TaV5O12 [C2/m]; r²SCAN; ρ_calc 5.681 g/cm³; average distance from each atom to its closest neighbor 1.909 Å; a-axis lattice constant 8.684 Å; lattice constant b 6.510 Å; cell length c 7.106 Å; angle β between the conventional lattice vectors a and c 114.0 °
Cl2 H1 Y1 [P63/mmc, no. 194], +0.5% uniaxial deformation along [1-100]; r2SCAN+D3(BJ); a-axis lattice constant 3.741 Å; cell length c 12.98 Å; ρ_calc 3.406 g/cm³; average distance from each atom to its closest neighbor 2.464 Å; shortest Y–X distance (X in the first shell) 2.154 Å; maximum first-shell bond length around yttrium 2.162 Å
Lu1 Na1 Te2 [P3m1, no. 156], P3m1-ordered, unlike-pair fraction 25%; mTASK; N(E) within ~0.4 eV of E_F 0.354 states/eV per atom
As4 Ga1 In2 Sb1 [I-42m, no. 121]; MACE-MPA-0 (machine-learned potential); lowest zone-center optical phonon frequency (negative if imaginary) 43.49 cm^-1
Cu3PSe4 [Pmn21], +2% uniaxial strain along [100]; HSE (remark: doubtful: the result may owe much to the strain of another method's geometry); theoretical bandgap 1.11 eV; vs observed: unstrained Cu3PSe4 (Pmn21): band gap 1.35 eV (optical band gap)
MgHf3Ir2NiIn2 [Amm2]; HSE12s; N(E) within ~0.2 eV of E_F 0.399 states/eV per atom
Au4 Ca5 Cd1 [P4/mmm, no. 123]; SevenNet-0 (machine-learned potential); elastic constant C44 16.83 GPa; polycrystalline Poisson's ratio ν (Hill average) 0.339; longitudinal sound speed in the polycrystalline material 2.951 km/s; S-wave velocity of the polycrystalline material 1.456 km/s; θ_D from the mean sound velocity 165.9 K
Co2 Sb2 Zr1 [P-3m1, no. 164], under 6 GPa; r²SCAN; N(E) within ~0.2 eV of E_F 0.662 states/eV per atom